Calculated properties

* PbBiO₂Cl(110) [Cmcm], 20.4 Å film: hybrid DFT (HSE06) theoretical energy gap 3.24 eV; vs expt.: PbBiO2Cl (Cmcm): optical gap = 2.45 eV (at an unstated temperature, by diffuse reflectance, on a powder)
* WMoPt₄, slab cut parallel to the (110) plane, about 8 Å thick, with Fe for the outermost Mo: DFT (r2SCAN) (remark: doubtful) E_vac − EF 5.09 eV
* InAu2Sb [Pmmn], (100) surface, 8.8 Å film: DFT (LDA) D(E) averaged from about 0.2 eV below to about 0.2 eV above EF 0.332 states/eV per atom
* Co₂Ni₃Cu [P-3m1], neutral Ni monovacancy, 36-atom cell: DFT-PBEsol D(E) averaged from about 0.4 eV below to about 0.4 eV above EF 1.239 states/eV per atom, spin polarization near the Fermi level -62.85 %, net spin magnetisation per cell 29.77 μB, largest on-site spin moment 1.740 μB
* MgIrZn2 [I4/mmm], (100) surface, 7.6 Å film: hybrid DFT (HSE06) (remark: doubtful: it includes the strain energy of another functional's geometry) specific surface energy 1.51 J/m²
* AuCoS₂(10-10) [R-3m], 5.7 Å film: hybrid DFT (HSE06) theoretical energy gap 0.00 eV
* GeAsSe [C2/m]: optB86b-vdW mh* (harmonic average over directions) 0.396 m0
* Pt₂Al₃ [P-3m1], Ga substituting for Al (6-fold site), 1 in 27: hybrid DFT (HSE06) D(E) averaged from about 0.4 eV below to about 0.4 eV above EF 0.158 states/eV per atom
* SrLa₄Mg [P4/mmm]: hybrid DFT (HSE06) theoretical energy gap 0.00 eV
* Hf₄CoAg(110) [P4/mmm], 8.9 Å film: hybrid DFT (HSE06) D(E) averaged from about 0.2 eV below to about 0.2 eV above EF 0.528 states/eV per atom, spin polarization near the Fermi level -1.78 %, largest on-site spin moment 1.658 μB
* vacancy-ordered double perovskite Cs₂HfBr₆(111), 12.4 Å film: hybrid DFT (HSE06) specific surface energy 0.05 J/m²
* ZrW₂ [P6₃/mmc]: r2SCAN+SOC D(E) averaged from about 0.4 eV below to about 0.4 eV above EF 0.567 states/eV per atom
* RuFeP₄(110) [P2/m], 12.2 Å film: DFT (LDA) E_vac − EF 5.21 eV
* Hf₃Ge [P1], Al substituting for Ge, 1 in 8: DFT (r2SCAN) cell length a 5.448 angstrom, lattice constant b 8.197 angstrom, c-axis lattice parameter 8.218 angstrom, avg. dopant–NN distance (9 neighbors) 2.851 angstrom, relative variation of the volume per atom 0.448 %
* A15 Mo₃Ge [Pm-3n], Rh substituting for Mo, 1 in 24: r2SCAN-L (remark: doubtful: it includes the strain energy of another functional's geometry) substitution energy E_sub 0.67 eV
* Li₄Sc₃InTe₈ [C2/m]: DFT (r2SCAN) volume 26.1 Å^3/atom
* Rh₆Zn₅B [Immm]: MACE-MPA-0 (machine-learned potential) volume 13.2 Å^3/atom
* Tb₂O₂Te(101) [I4/mmm], 7.4 Å film: DFT-PBEsol specific surface energy 0.91 J/m²
* Hf5Ga2N3 [R-3m], neutral Hf vacancy (site 3 of 3), 40-atom cell, from the pure elements: DFT (r2SCAN) formation energy 2.57 eV
* Pb₇SSe₄Te₂ [C2/m], neutral Te monovacancy, 42-atom cell, from the pure elements: optB88-vdW (remark: doubtful: it includes the strain energy of another functional's geometry) formation energy 1.96 eV
* SnSi₁₀C [Pm], Ga substituting for Si (site 10 of 10), 1 in 40: hybrid DFT (HSE06) (remark: doubtful: it includes the strain energy of another functional's geometry) substitution energy E_sub 0.61 eV
* V₃C [Cmcm]: DFT (LDA) D(E) averaged from about 0.2 eV below to about 0.2 eV above EF 0.550 states/eV per atom
* Zr₃SSe₄Te [P3m1], neutral antisite Se on the Te sublattice, 36-atom cell: HSE06+D3(BJ) (remark: doubtful: the average over energy may be far from the value at the Fermi level itself, and can even change the other way) D(E) averaged from about 0.4 eV below to about 0.4 eV above EF 0.068 states/eV per atom
* Ni₃CuAl₄ [Im-3m], neutral Cu monovacancy, 32-atom cell, from the pure elements: DFT (r2SCAN) formation energy 0.42 eV